| Crystal | Symmetry | Case | Method | Result | measured |
|---|---|---|---|---|---|
| vacancy-ordered double perovskite Cs$_2$TeBr$_6$ | - | - | HSEsol | cell volume per atom 35.9 A^3/atom | volume = 35.71 Å³/atom (diffraction) |
| inverse spinel Fe$_2$CoO$_4$ | Imma | - | r2SCAN0 | length of lattice vector a 5.915 Å; cell length b 5.869 Å; lattice parameter c 8.375 Å | - |
| Gd$_5$Si$_3$ | P6$_3$/mcm | - | revPBE+D3 | length of lattice vector a 8.463 Å; lattice parameter c 6.193 Å | a = 8.507 Å (Mn5Si3 type) |
| uraninite (UO$_2$) | - | - | r2SCAN0 | cell volume per atom 13.6 A^3/atom | volume = 13.63 Å³/atom (diffraction) |
| SrIn2As2 | P63/mmc | - | vdW-DF-cx | G$_{iso}$ 29.4 GPa; polycrystalline elastic modulus E 73.2 GPa; Poisson coefficient ν in the isotropic approximation 0.245; C$_{11}$ 89.1 GPa; C$_{12}$ 26.1 GPa; C$_{13}$ 28.2 GPa | - |
| kesterite ZnCu$_2$GeS$_4$ | I$\bar{4}$ | based on the r2SCAN crystal structure | HSE06 | calculated energy band gap 1.90 eV | optical gap = 1.85 eV (kesterite, powder, 298 K, direct-transition Tauc plot, synthesized with 5% sulfur excess, diffuse reflectance) |
| orthorhombic FeSe$_2$ | - | - | rVV10 | length of lattice vector a 4.883 Å; cell length b 5.866 Å; lattice parameter c 3.643 Å | a = 4.783, b = 5.777, c = 3.579 Å (50 K, diffraction, on the paper's own axes) |
| Yb2Ti2O7 | Fd-3m | - | revPBE+D3 | formation energy -3.01 eV/atom | - |